Simulation summary

TiGeSi (F222, no. 22), -1% uniaxial deformation along [001] / PET-OMat-S (machine-learned potential) / V/N 15.1 Å3/atom
InBAsBi (R3m, no. 160) / RPBE+D3 (remark: doubtful: it includes the strain energy of another functional's geometry) / E_form 0.27 eV atom⁻¹
NaLiMg2F6 (Amm2), +2% biaxial strain in the (100) plane, other dimensions held / PET-OMat-S (machine-learned potential) / ΔE vs. the undeformed cell 3.323 meV per atom / mean in-plane stress σ∥ (positive = tensile) 2.254 GPa
AlGa3N3P (P3m1, no. 156) / PET-MAD-S 1.6 (machine-learned potential) / lowest optical phonon frequency at Γ (imaginary shown as negative) 87.82 cm⁻¹
rock-salt NaBr / r²SCAN+rVV10 / computed VBM–CBM gap 5.06 eV; vs experiment: band gap 7.5 eV (rock-salt, approximate)
ordered W0.5Mo0.5O3 (Pc, no. 7), [001]–[010] shear strain: +3.6% / SevenNet-0 (machine-learned potential) / ΔE vs. the undeformed cell 1.956 meV per atom / shear stress σs 1.367 GPa
AlP3N4 (Pmm2) / PBE+D3(BJ) / V/N 11.3 Å3/atom
Cr3VSi4 (R3, no. 146) / DFT-LDA / near-Fermi-level density of states (DOS, window half-width ≈ 0.2 eV) 0.884 states/eV per atom
Al3As2Bi (P3m1, no. 156), lattice parameters set to Al3As2Sb values / GGA-PBE (remark: without LO-TO splitting) / highest phonon wavenumber at q = 0 (without LO–TO splitting) 359 cm⁻¹
PtSnTe4 (P-3m1, no. 164) / PBE+D3(BJ) / V/N 27.1 Å3/atom
Ni2CoRuSi8 (R3m, no. 160), at 8 gigapascals / GGA-PBEsol / cell parameter a 3.750 Å / unit cell dimension c 37.62 Å / volumetric mass density 5.459 g/cm3 / average nearest-neighbor distance ⟨dNN⟩ 2.281 Å / minimum first-shell distance around Ru 2.348 Å / longest Ru–X distance (X = first-shell neighbor) 2.474 Å
Pb2HfSnO6 (P4mm), P4mm order with 67% unlike pairs / revTPSS (remark: doubtful: it includes the strain energy of another functional's geometry) / total energy with respect to the I4mm-ordered phase 5.849 meV per atom
Fe3TlSe3 (P63/m) / PW91 / magnetic moment 0.86 μB/atom
L12 FeNi3 (Pm-3m, no. 221) / DFT-LDA / near-Fermi-level density of states (DOS, window half-width ≈ 0.2 eV) 0.850 states/eV per atom / average Fermi velocity 2.850 10⁵ m/s / spin polarization near EF -61.77 % / largest local magnetic moment (spin contribution) 2.801 Bohr magnetons; vs experiment: ordered moment 2.75 μB (for Fe, neutron diffraction)
ordered Sc0.25Ga0.5Al0.25N (Pm, no. 6) / HSEsol / computed minimum direct energy gap 3.765 eV
RuCrCN (P-6m2), on the lattice of RuMoCN / PW91 (remark: doubtful) / near-Fermi-level density of states (DOS, window half-width ≈ 0.2 eV) 0.728 states/eV per atom
DyFeCo4 (P-6m2) / GGA-PBEsol / cell parameter a 4.822 Å / unit cell dimension c 3.914 Å / volumetric mass density 9.564 g/cm3 / average nearest-neighbor distance ⟨dNN⟩ 2.462 Å / minimum first-shell distance around Co 2.395 Å / longest Co–X distance (X = first-shell neighbor) 2.428 Å
In2S3 (R-3c, no. 167), -1.5% equibiaxial strain in (11-20) / GGA-PBE / computed VBM–CBM gap 0.59 eV; vs experiment: unstrained In2S3 (I41/amd): band gap 2.12 eV (powder, optical characterisation)
TaWSe2Te2 (P-6m2, no. 187) / rev-vdW-DF2 / V/N 23.7 Å3/atom
Fe3Zr2Ge (P6_3/mmc, no. 194), -2.4% equibiaxial strain in (0001) / r2SCAN meta-GGA / near-Fermi-level density of states (DOS, window half-width ≈ 0.4 eV) 0.457 states/eV per atom / spin polarization near EF 3.09 % / largest local magnetic moment (spin contribution) 2.186 Bohr magnetons / ΔE vs. the undeformed cell 19.34 meV per atom / mean in-plane stress σ∥ (positive = tensile) -8.974 GPa
La5Sn3 (P63/mcm) / PET-OMAD-S (machine-learned potential) (remark: doubtful: it relaxed to a cell whose proportions differ from the given one's by over 8%) / V/N 32.2 Å3/atom
BaS (Fm-3m), on the lattice of PbS / GGA-PBE / average nearest-neighbor distance ⟨dNN⟩ 3.003 Å / avg. NN distance at the Ba site (6 neighbors) 3.003 Å
AgCs2SbCl6 (P4/mmm, no. 123), ordered P4/mmm structure with 33% unlike-atom pairs / GGA-PBEsol / computed VBM–CBM gap 0.00 eV
δ-MgB2H8, -0.5% equibiaxial strain in (100) / r2SCAN meta-GGA / computed minimum direct energy gap 5.799 eV
Ta2LuYO8 (C2, no. 5), +1.2% equibiaxial strain in (001) / mBJ / effective mass of electrons 1.86 mₑ
Al2MgSiO6 (P-3m1, no. 164), -3% equibiaxial strain in (0001) / GW (G0W0 from PBEsol) / computed VBM–CBM gap 5.06 eV
ZrGeSi2O8 (Cmm2, no. 35) / rigid-ion Morse (force field) (remark: without LO-TO splitting) / highest phonon wavenumber at q = 0 (without LO–TO splitting) 1025 cm⁻¹
MnGa2S4 (I-4), spins ferromagnetic / AM05 (remark: doubtful: it includes the strain energy of another functional's geometry) / E_form -0.58 eV atom⁻¹
B2 HgLi / PET-OMAD-S (machine-learned potential) / B0 38 GPa
willemite-II Si3N4 / GGA-PBE (remark: doubtful: it includes the strain energy of another functional's geometry) / E_form -0.99 eV atom⁻¹; vs experiment: Si3N4 (β, P63): formation enthalpy -827.8 kJ/mol
CsRbPb2I6 (P4/mmm) / MACE-MPA-0+D3(BJ) (machine-learned potential) / V/N 50.2 Å3/atom
AuNi2Sn (P-6m2), on the lattice of AuCu2Sn / PW91 / near-Fermi-level density of states (DOS, window half-width ≈ 0.2 eV) 0.731 states/eV per atom / average Fermi velocity 3.474 10⁵ m/s